Formula	Space group	Case	Functional	Result	experimental value
rhombohedral Fe3PtNi4	R-3m, rhombohedral	neutral platinum on the iron site, 32-atom simulation cell	HSE06	density of states N(E) averaged over approximately EF ± 0.4 eV 0.261 states/eV per atom; near-EF spin polarization -32.24 %; maximum site-projected spin moment 3.354 μB	-
tetragonal Ta3Mo5	I4mm, tetragonal	substitutional vanadium impurity at the tantalum site (next to 8 Mo and 6 Ta), 1 out of 12	HSE06	density of states N(E) averaged over approximately EF ± 0.4 eV 0.437 states/eV per atom	-
tetragonal Cd4SSe2Te	I-42m, tetragonal	-	HSE06	theoretical maximum bandgap in the neighbourhood of the Fermi energy 1.518 eV; theoretical E_LUMO − E_HOMO 1.518 eV	-
A15 Mo3Ge	-	substitutional cobalt impurity at the germanium site, with 25% cobalt	PBEsol	density of states N(E) averaged over approximately EF ± 0.4 eV 0.684 states/eV per atom; near-EF spin polarization -13.63 %; M_tot per cell 0.979 μB; maximum site-projected spin moment 0.881 μB	-
cubic Ir4ZnSn7	Fd-3m, cubic	distant dopant pair	PET-MAD-S 1.6 (machine-learned potential)	pair association energy (negative favors association) -0.097 eV	-
TiMoC	I41md	(110) surface, 6.0 Å film	BEEF-vdW	density of states N(E) averaged over approximately EF ± 0.2 eV 0.625 states/eV per atom	-
monoclinic ordered Cd0.8Zn0.2Te	Cm, monoclinic	neutral vacant tellurium site (site 1 of 5), 30 atoms per supercell, pure elements as reference	r²SCAN	ΔEf 2.81 eV	-
Zr2N	P-3m1	neutral Zr vacancy, 27-atom cell, N-rich	PET-MAD-S 1.6 (machine-learned potential)	ΔEf 0.90 eV	-
rammelsbergite (NiAs2)	Pnnm, orthorhombic	-	r²SCAN	unit-cell parameter a 4.754 Å; b 5.770 Å; lattice parameter c 3.553 Å; mass per unit volume 7.106 g/cm3; average nearest-neighbor distance 2.346 Å; minimum interatomic distance 2.346 Å	a = 4.758, b = 5.795, c = 3.544 Å (diffraction, on the paper's own axes), density 7.09 g/cm³ (marcasite, 298 K)
orthorhombic KH2N(010)	P21212, orthorhombic	thickness t = 10.5 Å	r²SCAN	electron affinity 0.69 eV	-
monoclinic La4SeS3O4	Cm, monoclinic	-	r²SCAN	theoretical band gap 1.40 eV	-
RbY2TlS4	P-6m2	(11-20) surface, 8.0 Å film	r²SCAN	surface formation energy 0.65 J/m²	-